## GaIn<sub>2</sub>Te<sub>2</sub>Se [Immm, orthorhombic], uniaxially strained by -3% along [010]
DFT (r2SCAN) results
length of lattice vector a: 4.226 Å
lattice parameter b: 5.925 Å
lattice constant c: 12.77 Å
ρ<sub>calc</sub>: 6.581 g/cm3
mean nearest-neighbor separation: 2.935 Å
shortest center-to-vertex distance in the Ga coordination polyhedron: 2.962 Å

## AsSbSeTe<sub>2</sub> [Imm2, orthorhombic]
DFT (PBEsol) results
length of lattice vector a: 3.967 Å
lattice parameter b: 5.968 Å
lattice constant c: 22.51 Å
ρ<sub>calc</sub>: 6.616 g/cm3
mean nearest-neighbor separation: 2.860 Å

## tetragonal BiOCl, under an applied pressure of 4 GPa
PBE+D3(BJ) results
length of lattice vector a: 3.866 Å
lattice constant c: 7.061 Å
ρ<sub>calc</sub>: 8.198 g/cm3
mean nearest-neighbor separation: 2.546 Å
shortest center-to-vertex distance in the O coordination polyhedron: 2.310 Å
maximum distance from O to its first-shell neighbors: 2.310 Å
experiment: BiOCl (P4/nmm) at ambient pressure: a = 3.885, c = 7.349 Å (293 K, diffraction); BiOCl (tetragonal, P4/nmm) at ambient pressure: density = 7.72 g/cm³ (298 K)

## ordered Ta<sub>0.5</sub>Nb<sub>0.5</sub>N [Imm2, orthorhombic], under biaxial strain of -3% in the (100) plane
DFT (PBEsol) results
length of lattice vector a: 2.989 Å
lattice parameter b: 5.558 Å
lattice constant c: 4.922 Å
ρ<sub>calc</sub>: 12.26 g/cm3
mean nearest-neighbor separation: 2.163 Å
shortest center-to-vertex distance in the N coordination polyhedron: 2.163 Å

## GaAl2PAs2 [Imm2]
DFT (PBE) results
length of lattice vector a: 4.005 Å
lattice parameter b: 12.00 Å
lattice constant c: 5.655 Å
ρ<sub>calc</sub>: 3.721 g/cm3
mean nearest-neighbor separation: 2.418 Å

## ZnGeNAs [P3m1, trigonal], under an applied pressure of 2.5 GPa
DFT (PBE) results
length of lattice vector a: 3.508 Å
lattice constant c: 6.308 Å
ρ<sub>calc</sub>: 5.605 g/cm3
mean nearest-neighbor separation: 2.127 Å
shortest center-to-vertex distance in the As coordination polyhedron: 2.405 Å
maximum distance from As to its first-shell neighbors: 2.475 Å

## Fe3Co5 [Pmm2], +1.6% biaxial strain in the (010) plane
DFT (PBEsol) results
remark: doubtful
length of lattice vector a: 2.477 Å
lattice parameter b: 7.820 Å
lattice constant c: 4.292 Å
ρ<sub>calc</sub>: 9.233 g/cm3
mean nearest-neighbor separation: 2.413 Å
shortest center-to-vertex distance in the Co coordination polyhedron: 2.405 Å

## MnGeO3 [R3c], -2.4% biaxial strain in the (0001) plane
DFT (PBE) results
length of lattice vector a: 5.072 Å
lattice constant c: 13.60 Å
ρ<sub>calc</sub>: 5.771 g/cm3
mean nearest-neighbor separation: 1.924 Å
shortest center-to-vertex distance in the O coordination polyhedron: 1.892 Å
maximum distance from O to its first-shell neighbors: 2.280 Å
experiment: unstrained MnGeO3 (orthopyroxene (enstatite type), Pbca): density = 4.777 g/cm³ (X-ray lattice constants)

## Sc<sub>2</sub>MgGeO<sub>6</sub> [P2<sub>1</sub>/c, monoclinic], under an applied pressure of 5 GPa
DFT (r2SCAN) results
length of lattice vector a: 4.975 Å
lattice parameter b: 5.304 Å
lattice constant c: 8.860 Å
ρ<sub>calc</sub>: 4.834 g/cm3
mean nearest-neighbor separation: 1.925 Å
shortest center-to-vertex distance in the O coordination polyhedron: 1.854 Å

## Al<sub>2</sub>Ta<sub>3</sub>Ti<sub>3</sub>C<sub>4</sub> [P-3m1, trigonal]
DFT (PBE) results
length of lattice vector a: 3.097 Å
lattice constant c: 18.93 Å
ρ<sub>calc</sub>: 8.324 g/cm3
mean nearest-neighbor separation: 2.272 Å
shortest center-to-vertex distance in the C coordination polyhedron: 2.087 Å
maximum distance from C to its first-shell neighbors: 2.225 Å

## TiSiO<sub>4</sub> [P-3m1, trigonal]
DFT (r2SCAN) results
length of lattice vector a: 5.424 Å
lattice constant c: 9.501 Å
ρ<sub>calc</sub>: 1.920 g/cm3
mean nearest-neighbor separation: 1.686 Å
shortest center-to-vertex distance in the Ti coordination polyhedron: 1.770 Å
maximum distance from Ti to its first-shell neighbors: 1.823 Å

## ordered Ta<sub>0.5</sub>Nb<sub>0.5</sub>As<sub>0.5</sub>P<sub>0.5</sub> [Imm2, orthorhombic]
DFT (PBE) results
length of lattice vector a: 3.390 Å
lattice parameter b: 3.417 Å
lattice constant c: 11.61 Å
ρ<sub>calc</sub>: 9.380 g/cm3
mean nearest-neighbor separation: 2.564 Å
shortest center-to-vertex distance in the Ta coordination polyhedron: 2.534 Å

## HfCoAs [Pnma]
DFT (PBE) results
length of lattice vector a: 6.466 Å
lattice parameter b: 3.821 Å
lattice constant c: 7.253 Å

## Ni<sub>3</sub>CoSiGe<sub>3</sub> [Pm, monoclinic]
DFT (PBEsol) results
length of lattice vector a: 5.308 Å
lattice parameter b: 3.304 Å
lattice constant c: 5.779 Å
ρ<sub>calc</sub>: 7.881 g/cm3
mean nearest-neighbor separation: 2.303 Å
cell angle beta (conventional cell): 90.11 °

## ferroelectric LiTaO3 [R3c], -1.2% biaxial strain in the (0001) plane
DFT (PBE) results
length of lattice vector a: 5.131 Å
lattice constant c: 14.03 Å
ρ<sub>calc</sub>: 7.348 g/cm3
mean nearest-neighbor separation: 1.946 Å
shortest center-to-vertex distance in the Li coordination polyhedron: 2.029 Å
maximum distance from Li to its first-shell neighbors: 2.296 Å
experiment: unstrained LiTaO3 (rhombohedral, R3c): a = 5.153, c = 13.755 Å; unstrained LiTaO3 (trigonal, R3c): density = 7.45 g/cm³ (single crystal, 298 K)

## In5Ga3P3Sb5 [Pm], +1.2% biaxial strain in the (100) plane
DFT (r2SCAN) results
length of lattice vector a: 7.472 Å
lattice parameter b: 4.397 Å
lattice constant c: 14.62 Å
ρ<sub>calc</sub>: 5.223 g/cm3
mean nearest-neighbor separation: 2.587 Å
shortest center-to-vertex distance in the In coordination polyhedron: 2.592 Å

## TiAlHf<sub>2</sub>C<sub>4</sub> [Pmmm, orthorhombic]
DFT-LDA results
length of lattice vector a: 3.155 Å
lattice parameter b: 4.397 Å
lattice constant c: 6.337 Å
ρ<sub>calc</sub>: 9.063 g/cm3
mean nearest-neighbor separation: 2.197 Å
shortest center-to-vertex distance in the Hf coordination polyhedron: 2.200 Å

## Fe3Co2Ni [Cmmm], -1% uniaxial strain along [010]
DFT (PBE) results
length of lattice vector a: 3.874 Å
lattice parameter b: 11.58 Å
lattice constant c: 3.062 Å
ρ<sub>calc</sub>: 8.318 g/cm3
mean nearest-neighbor separation: 2.456 Å
shortest center-to-vertex distance in the Co coordination polyhedron: 2.442 Å

## ordered W<sub>0.5</sub>Mo<sub>0.5</sub>OS [P-6m2, hexagonal], under biaxial strain of +1% in the (0001) plane
PBE+D3(BJ) results
length of lattice vector a: 2.998 Å
lattice constant c: 11.19 Å
ρ<sub>calc</sub>: 7.166 g/cm3
mean nearest-neighbor separation: 2.239 Å
shortest center-to-vertex distance in the S coordination polyhedron: 2.381 Å
maximum distance from S to its first-shell neighbors: 2.381 Å

## Pt2CoNi2Al5 [C2/m], -1.6% uniaxial strain along [010]
DFT (PBEsol) results
length of lattice vector a: 12.91 Å
lattice parameter b: 4.042 Å
lattice constant c: 5.134 Å
ρ<sub>calc</sub>: 9.164 g/cm3
mean nearest-neighbor separation: 2.483 Å
shortest center-to-vertex distance in the Al coordination polyhedron: 2.456 Å

## CuTlO2 [R-3m], at 6 GPa
DFT (PBE) results
length of lattice vector a: 3.057 Å
lattice constant c: 19.85 Å
ρ<sub>calc</sub>: 9.305 g/cm3
mean nearest-neighbor separation: 2.094 Å

## ordered Hf<sub>0.75</sub>Ti<sub>0.25</sub>O<sub>2</sub> [P2/m, monoclinic]
DFT (PBE) results
length of lattice vector a: 4.808 Å
lattice parameter b: 3.186 Å
lattice constant c: 9.624 Å
ρ<sub>calc</sub>: 8.012 g/cm3
mean nearest-neighbor separation: 2.047 Å
cell angle beta (conventional cell): 90.35 °

## Ir<sub>3</sub>RuO<sub>8</sub> [R-3, rhombohedral], under biaxial strain of -2.4% in the (0001) plane
DFT (PBE) results
length of lattice vector a: 6.784 Å
lattice constant c: 8.654 Å
ρ<sub>calc</sub>: 11.64 g/cm3
mean nearest-neighbor separation: 1.971 Å
shortest center-to-vertex distance in the O coordination polyhedron: 1.965 Å
maximum distance from O to its first-shell neighbors: 2.020 Å

## ordered Sn<sub>0.1</sub>Si<sub>0.4</sub>Ge<sub>0.5</sub> [Cm, monoclinic], under biaxial strain of +2.4% in the (010) plane
DFT (PBE) results
length of lattice vector a: 13.73 Å
lattice parameter b: 4.008 Å
lattice constant c: 10.15 Å
ρ<sub>calc</sub>: 4.058 g/cm3
mean nearest-neighbor separation: 2.479 Å
shortest center-to-vertex distance in the Ge coordination polyhedron: 2.455 Å

## Al<sub>9</sub>CuAgIr [P4mm, tetragonal]
DFT (PBEsol) results
length of lattice vector a: 3.928 Å
lattice constant c: 11.75 Å
ρ<sub>calc</sub>: 5.555 g/cm3
mean nearest-neighbor separation: 2.731 Å

## γ′-AlNi<sub>3</sub>, under an applied pressure of 8 GPa
DFT (PBEsol) results
length of lattice vector a: 3.477 Å
ρ<sub>calc</sub>: 8.025 g/cm3
mean nearest-neighbor separation: 2.458 Å
shortest center-to-vertex distance in the Ni coordination polyhedron: 2.458 Å
maximum distance from Ni to its first-shell neighbors: 2.458 Å
relative volume change: -3.572 %
experiment: AlNi3 (Pm-3m) at ambient pressure: a = 3.57 Å (property table); AlNi3 (Pm-3m) at ambient pressure: density = 7.5 g/cm³

## NbSiC2 [P3m1]
DFT (PBE) results
length of lattice vector a: 3.219 Å
lattice constant c: 11.02 Å
ρ<sub>calc</sub>: 4.870 g/cm3
mean nearest-neighbor separation: 1.975 Å
shortest center-to-vertex distance in the Nb coordination polyhedron: 2.030 Å
maximum distance from Nb to its first-shell neighbors: 2.190 Å

## ordered In<sub>0.4</sub>Ga<sub>0.6</sub>Sb [R3m, rhombohedral]
DFT (r2SCAN) results
length of lattice vector a: 4.457 Å
lattice constant c: 54.76 Å
ρ<sub>calc</sub>: 5.540 g/cm3
mean nearest-neighbor separation: 2.701 Å

## Mn<sub>3</sub>Cs<sub>2</sub>O<sub>4</sub> [C2/c, monoclinic]
PBE+U results
length of lattice vector a: 16.31 Å
lattice parameter b: 7.015 Å
lattice constant c: 6.029 Å
cell angle beta (conventional cell): 101.2 °

## InYN<sub>2</sub> [P4/mmm, tetragonal], uniaxially strained by +2% along [110]
DFT (PBE) results
length of lattice vector a: 3.431 Å
lattice constant c: 4.790 Å
ρ<sub>calc</sub>: 6.828 g/cm3
mean nearest-neighbor separation: 2.395 Å
shortest center-to-vertex distance in the Y coordination polyhedron: 2.395 Å
maximum distance from Y to its first-shell neighbors: 2.456 Å

## TaAs [I4<sub>1</sub>md, tetragonal], under biaxial strain of -1.5% in the (110) plane
DFT (PBEsol) results
length of lattice vector a: 3.418 Å
lattice constant c: 11.43 Å
ρ<sub>calc</sub>: 12.73 g/cm3
mean nearest-neighbor separation: 2.565 Å
shortest center-to-vertex distance in the As coordination polyhedron: 2.565 Å
maximum distance from As to its first-shell neighbors: 2.614 Å
experiment: unstrained TaAs (body-centred tetragonal NbAs type, I41md): a = 3.435, c = 11.641 Å (literature crystal structure determination)

## merenskyite (PdTe<sub>2</sub>), under biaxial strain of -0.8% in the (0001) plane
DFT (PBEsol) results
length of lattice vector a: 4.008 Å
lattice constant c: 5.111 Å
ρ<sub>calc</sub>: 8.448 g/cm3
mean nearest-neighbor separation: 2.691 Å
shortest center-to-vertex distance in the Te coordination polyhedron: 2.691 Å
maximum distance from Te to its first-shell neighbors: 2.691 Å
experiment: unstrained PdTe2 (CdI2 type, P-3m1): density = 8.29 g/cm³ (polycrystal); unstrained PdTe2 (P-3m1): a = 4.03, c = 5.12 Å